{"compound": "GeCrTe₃", "space_group": "No. 148", "method": "r2SCAN+D3(BJ)", "magnetic moment [μB per atom]": 0.60, "experiment": "saturation moment per atom = 0.6 μB (layered van der Waals honeycomb, single crystal, 2 K, isothermal magnetization)"}
{"compound": "Ni₂Au(100) surface", "space_group": "No. 12", "system": "19.6 Å thick layer", "method": "EAM (force field)", "surface energy [J/m²]": 1.12}
{"compound": "BiSbSeTe₂", "space_group": "No. 160", "method": "LDA (VWN)", "calculated band gap [eV]": 0.18}
{"compound": "Zn6SSe5", "space_group": "Cm", "system": "(010) surface, 18.1 Å film", "method": "DFT-PBE", "surface energy [J/m²]": 0.31}
{"compound": "MoPt₂Si₃", "space_group": "No. 26", "system": "Zn_Pt (5-fold site), 1 out of 8", "method": "DFT-PBE", "lattice constant a [Å]": 3.501, "lattice constant b [Å]": 9.241, "lattice constant c [Å]": 5.546, "mean distance from the doped site to its 5 nearest neighbours [Å]": 2.558, "change in volume per atom [%]": -0.033}
{"compound": "ordered Mg₀.₅Zn₀.₅F₂", "space_group": "No. 65", "method": "DFT (LDA)", "formation energy [eV per atom]": -3.13}
{"compound": "CoNiTe₄(101̄0) surface", "space_group": "No. 164", "system": "10.0 Å thick layer", "method": "MACE-MPA-0 (machine-learned potential)", "surface energy [J/m²]": 0.45}
{"compound": "TaZrS₄", "space_group": "No. 10", "system": "neutral Ta_Zr, 24-atom simulation cell", "method": "PBE+D3(BJ)", "density of states within about 0.4 eV of the Fermi level [states/eV per atom]": 0.400}